Simulation summary

optB88-vdW run on CaPbTe₂ (space group No. 123) (remark: doubtful) finished: reciprocal of the direction-averaged inverse hole effective mass = 0.149 mₑ
HSE06@PBE run on willemite-II silicon nitride, +3% [001] uniaxial strain, lateral dimensions fixed finished: calculated minimum direct band gap = 5.583 eV; vs measured: unstrained Si3N4 (Fd-3m): band gap = 5.05 eV
DFT-PBEsol run on Mn2CoNi (space group P2/m) (remark: not the ground state; doubtful: it includes the strain energy of another functional's geometry) finished: formation energy per atom = 0.17 eV atom⁻¹
DFT-PBEsol run on hafnium silicon telluride (space group No. 129) finished: volume = 20.9 Å³ per atom; vs measured: volume = 21.84 Å³/atom (diffraction)
PET-OMat-S (machine-learned potential) run on Al₂NiRh (space group No. 123), -3.6% biaxial strain parallel to (001) finished: volume = 12.6 Å³ per atom
GFN1-xTB (tight binding) run on zirconium diselenide (space group No. 164), at p = 3 GPa (remark: doubtful: it relaxed to a cell whose proportions differ from the given one's by over 8%) finished: C44 = 13.25 GPa, polycrystalline Poisson's ratio ν (Hill average) = 0.336
GFN1-xTB (tight binding) run on ordered CuI₀.₂₅Cl₀.₇₅ (space group No. 215), -3% biaxial strain parallel to (111) finished: calculated minimum direct band gap = 1.777 eV
MACE-MPA-0 (machine-learned potential) run on palmierite-type Ba₃Nb₂O₈ (space group No. 166), uniaxial strain ε = +3% along [11̄00] finished: E_strained − E_unstrained = 0.762 meV/atom, σ (uniaxial, tension positive) = 0.586 GPa
DFT-PBE run on Li₂NiO₈W₂ (space group No. 2), +2% biaxial strain parallel to (010) finished: volume = 10.9 Å³ per atom; vs measured: unstrained Li2NiO8W2 (P-1): volume = 10.34 Å³/atom (diffraction)
WC run on Cu₂Ni (space group No. 139) (remark: doubtful) finished: average DOS within approximately ±0.2 eV of the Fermi level = 0.633 states/eV per atom
DFT (LDA) run on As₄CsNi₄Y (space group No. 12) finished: formation energy per atom = -0.51 eV atom⁻¹
optB88-vdW run on TiSO5 (space group Pnma), at 3 GPa finished: calculated band gap E_g = 2.20 eV
DFT-PBEsol run on wurtzite Si₀.₅Ge₀.₅ finished: volume = 21.5 Å³ per atom
SevenNet-0 (machine-learned potential) run on N₃Sc₂Y (space group No. 71) finished: formation energy per atom = -1.85 eV atom⁻¹
DFT (LDA) run on Au₂In₃Pd₂Sn (space group No. 38) finished: lattice parameter a = 4.245 Å, b lattice parameter = 6.849 Å, c = 20.80 Å, crystallographic density D_x = 11.75 g cm⁻³, average nearest-neighbor distance = 2.751 Å, d_min(In–first shell) = 2.744 Å
PBE0@PBE run on cubic ClNaO₃ finished: calculated band gap E_g = 8.28 eV
DFT-PBEsol run on ZrGeN2 (space group P4/mmm) finished: volume = 11.8 Å³ per atom
DFT-PBEsol run on Cu₅FeSe₆ (space group No. 156), +1.5% biaxial strain parallel to (0001) finished: perpendicular strain ε_⊥ along the (0001) normal = -1.040 %
rev-vdW-DF2 run on As₃BiSe₂Te₄ (space group No. 160) finished: volume = 27.8 Å³ per atom
DFT-PBEsol run on C₂GePb₃ (space group No. 6) (remark: doubtful: it includes the strain energy of another functional's geometry) finished: formation energy per atom = 1.20 eV atom⁻¹
WC run on ordered CdS₀.₅Se₀.₅ (space group No. 115), +1.5% biaxial strain parallel to (001) finished: calculated minimum direct band gap = 0.604 eV
DFT-PBEsol run on lutetium niobate (space group No. 115), at p = 12 GPa (remark: doubtful) finished: CBM effective mass = 0.57 mₑ
revPBE+D3(BJ) run on gallium nitride, +2% biaxial strain parallel to (0001) finished: E_strained − E_unstrained = 11.04 meV/atom, mean in-plane stress σ_∥ (positive = tensile) = 7.570 GPa
DFT-PBEsol run on polar orthorhombic hafnium oxide (space group No. 29), uniaxial strain ε = +0.8% along [100] finished: volume = 11.1 Å³ per atom; vs measured: unstrained HfO2 (P21/c): volume = 11.53 Å³/atom (diffraction)